DFT results

When lime (CaO) is calculated with HSE06+BSE, the BSE refractive index at 589 nm is 1.961. In experiments on it, the refractive index is 1.837 (single crystal, at 589 nm, 298 K). When Na₂CdI₄ (Cmmm) is calculated with r²SCAN, the average ε∞ is 3.572 and the orientationally averaged refractive index in the long-wavelength limit is 1.890. We ran GW (G0W0 from r²SCAN) on Sn₃GeO₈ (P-4m2) ((110)-plane biaxial strain: -2%) and found that its calculated minimum direct band gap is 3.884 eV. When Ga4PAs2Sb (R3m) is calculated with r²SCAN, the a-axis length is 4.052 Å, the unit cell dimension c is 39.79 Å, the D_calc is 5.121 g cm⁻³ and the average nearest-neighbor distance is 2.445 Å. When CoPt2Fe2 (I4mm) is calculated with PBEsol, the incompressibility is 231 GPa. We ran HSE06 on MgCd₃Zn₂Se₆ (P3m1) ((11-20)-plane biaxial strain: +2.4%) and found that its calculated minimum direct band gap is 1.570 eV, its E_strained − E_unstrained is 8.146 meV atom⁻¹ and its average in-plane stress (σxx + σyy)/2 (tensile > 0) is 2.051 GPa. We ran PBEsol on HfPtCuZn (F-43m) and found that its volume is 15.2 Å³ per atom. When GaAl₃N₃P (Cm) ((010)-plane biaxial strain: -1.5%) is calculated with PBEsol, the density of states within about 0.2 eV of the Fermi energy is 0.022 states/eV per atom, the E_strained − E_unstrained is 4.689 meV atom⁻¹ and the average in-plane stress (σxx + σyy)/2 (tensile > 0) is -4.044 GPa. We ran PET-MAD-S 1.6 (machine-learned potential) on MgZnO₂ (Cmmm) and found that its volume is 12.3 Å³ per atom. We ran HSE06 on LiPd₂Sn (Fm-3m) (using the ZrPd₂Sn cell parameters) and found that its wavenumber of the lowest-lying optical phonon at the Brillouin zone centre (negative if imaginary) is 64.91 cm^-1. When Y₂ScInN₄ (Cmmm) (ε = -3% along [010], all other strain components zero) is calculated with PBEsol, the E_strained − E_unstrained is 12.78 meV atom⁻¹ and the longitudinal stress in uniaxial tension (+) or compression (−) is -10.70 GPa. We ran PBEsol on Y₄NiCu₃ (P4/mmm) and found that its resistivity ρ at 300 K is 21.7 micro-ohm cm. We ran HSE06 on Cs₂NaAsBr₂Cl₄ (I4/mmm) and found that its Γ-point frequency of the computational cell's topmost phonon branch is 254.8 cm^-1 and its hole effective mass mh* harmonically averaged over directions is 2.186 m_0. We ran DD-r²SCANH on SrTe (strontium monotelluride) (P6₃/mmc) and found that its calculated band gap is 3.22 eV. When SrTe (Fm-3m) is measured, the smallest direct gap is 3.6 eV (optical spectroscopy). When BaAuInGe₂ (I4mm) is calculated with PBEsol (remark: without LO-TO splitting), the maximum zone-center phonon frequency (no LO-TO splitting) is 173 cm^-1. When Na2AgAs (Cmcm) is calculated with GW (G0W0 from r²SCAN), the calculated minimum direct band gap is 1.087 eV.